Compound; Space group; Case; experiment; Functional; Remark; Result
tetragonal AsGa4NP2; I-42m, no. 121; -; -; HSE06 hybrid DFT; -; formation energy -0.40 eV per atom
tetragonal HfO4Sn; I41/amd, no. 141; -; -; HSE06 hybrid DFT; -; volume 13.0 Å³ per atom
tetragonal ordered InTe0.5Se0.5; P4mm, no. 99; -; -; HSE06 hybrid DFT; -; volume 28.8 Å³ per atom
monoclinic AlAsGa2S3; Cm, no. 8; -; -; DFT (PBEsol); -; "transverse speed of sound in a polycrystal 2.632 km/s; elastic Debye temperature 309.5 K"
BaZrF6; Fm-3m; -; -; DD-RSH-CAM; -; theoretical band gap 13.86 eV
rhombohedral Br6CsI; R-3m, no. 166; -; -; DFT (PBEsol); -; "elastic constant C13 6.05 GPa; elastic constant C33 29.08 GPa; elastic constant C44 3.43 GPa; Poisson's ratio (Hill average) 0.308; longitudinal speed of sound in a polycrystal 1.920 km/s; transverse speed of sound in a polycrystal 1.012 km/s"
monoclinic ordered Al0.5Ga0.5SbO4; P2, no. 3; (001) biaxial strain, ε = +0.5%; -; DD-r2SCANH; -; theoretical smallest direct gap 4.875 eV
cubic mercury telluride; F-43m, no. 216; -; a = 6.456 Å (zincblende, 300 K), density = 8.079 g/cm³ (single crystal, 290 K); r2SCAN meta-GGA; -; "lattice constant a 6.573 Å; density 7.675 g/cm³; mean distance to the nearest neighbour 2.846 Å; shortest distance from Te to its first shell of neighbours 2.846 Å; longest distance from Te to its first shell of neighbours 2.846 Å"
CaGa3Al; I4mm; at 8 GPa; -; AM05; -; density of states within about 0.2 eV of the Fermi level 0.176 states/eV per atom
tetragonal Ag2CdGeS4; I-4, no. 82; (001) biaxial strain, ε = +1.5%; -; HSE06 hybrid DFT; -; strain normal to the (001) plane -2.138 %
Ge3N4; P31c; +1.2% biaxial strain in the (11-20) plane; unstrained Ge3N4 (Fd-3m): refractive index = 2.4 (Brillouin scattering combined with laser ultrasonics); r2SCAN meta-GGA; -; "lowest optical phonon at the zone centre (negative if imaginary) 119.5 cm⁻¹; mean electronic relative permittivity 4.846; long-wavelength refractive index (mean over directions) 2.201"
Co3Ge; Pm-3m; -; -; DFT-LDA; -; theoretical band gap 0.00 eV
tetragonal Ag2CaO4; I41/a, no. 88; -; -; r2SCAN meta-GGA; -; volume 12.7 Å³ per atom
rhombohedral As3S6Sc; R3m, no. 160; same cell size and shape as ScAs3Se6; -; HSE06+D3(BJ); -; theoretical band gap 1.05 eV
monoclinic ordered BeSnP1.5As0.5; C2, no. 5; (001) biaxial strain, ε = +2.4%; -; r2SCAN meta-GGA; -; volume 21.1 Å³ per atom
monoclinic Hf2N4Zr; C2/m, no. 12; -; -; DFT (PBEsol); -; electron effective mass 0.58 electron masses
tetragonal RhRuSi2Sr; I-4m2, no. 119; -; -; AM05; -; density of states within about 0.2 eV of the Fermi level 0.447 states/eV per atom
Pb3ZnSTe2Se; Pm; -; -; PET-OMAD-S (machine-learned potential); -; "shear modulus (Hill average) 12.86 GPa; Young's modulus (Hill average) 33.65 GPa; highest zone-centre vibration of the computed cell 215.9 cm⁻¹; energy of mixing from Pb3ZnSTe3 and Pb3ZnSSe3 in the Amm2 structure 12.43 meV/atom; Poisson's ratio (Hill average) 0.308; longitudinal speed of sound in a polycrystal 2.513 km/s"
cubic magnesium hexafluorogermanate; Fm-3m, no. 225; -; -; PET-MAD-S 1.6 (machine-learned potential); -; volume 13.4 Å³ per atom
MoW3C4; Cm; -; -; r2SCAN meta-GGA; -; "density of states within about 0.4 eV of the Fermi level 0.430 states/eV per atom; shear modulus (Hill average) 88.28 GPa; Young's modulus (Hill average) 230.0 GPa; highest zone-centre vibration of the computed cell 678.5 cm⁻¹; energy of mixing from WC and MoC in the Cmcm structure -4.390 meV/atom; Poisson's ratio (Hill average) 0.303"
ScAl; P21/m; -; -; DFT-LDA; -; density of states within about 0.4 eV of the Fermi level 1.012 states/eV per atom
trigonal Cd2F6Mg; P-31m, no. 162; same cell size and shape as MgZn2F6; -; DFT (PBEsol); -; "lowest optical phonon at the zone centre (negative if imaginary) -90.08 cm⁻¹; mean electronic relative permittivity 2.574; long-wavelength refractive index (mean over directions) 1.604; birefringence (extraordinary less ordinary index) -0.038"
tetragonal AgMgSr; P4/nmm, no. 129; -; -; DFT (PBEsol); without LO-TO splitting; highest zone-center phonon 228 cm⁻¹
Mg2ZnO3; Cc; +1.2% biaxial strain in the (001) plane; -; r2SCAN meta-GGA; -; "energy relative to the unstrained cell 2.766 meV/atom; mean in-plane stress, positive in tension 3.086 GPa"
rhombohedral titanium monofluoride; R-3m, no. 166; under an applied pressure of 6 GPa; -; SCAN+rVV10; -; volume 12.1 Å³ per atom
trigonal CGe3Si3Sn; P3m1, no. 156; -; -; DFT (PBEsol); -; lowest optical phonon at the zone centre (negative if imaginary) 56.80 cm⁻¹
rhombohedral ordered Mg0.2Cd0.2Zn0.6Se; R3m, no. 160; same cell size and shape as MgCdZn3S5; -; r2SCAN meta-GGA; -; theoretical band gap 1.96 eV
KNa2Sb; Fm-3m; -; band gap = 1.0 eV (cubic, p-type photocathode); GW (G0W0 from PBE); -; theoretical smallest direct gap 1.590 eV
orthorhombic NZn2; Pnnm, no. 58; same cell size and shape as Co2N; -; HSEsol; without LO-TO splitting; highest zone-center phonon 776 cm⁻¹
monoclinic InS3Sb; C2/m, no. 12; (100) biaxial strain, ε = +0.5%; -; rVV10; without LO-TO splitting; highest zone-center phonon 294 cm⁻¹
Nb2NiAl3; R-3m; -; -; DFT-LDA; -; density of states within about 0.2 eV of the Fermi level 0.620 states/eV per atom
monoclinic Au3Ti2; C2/m, no. 12; -; -; HSE06 hybrid DFT; doubtful; formation energy -0.37 eV per atom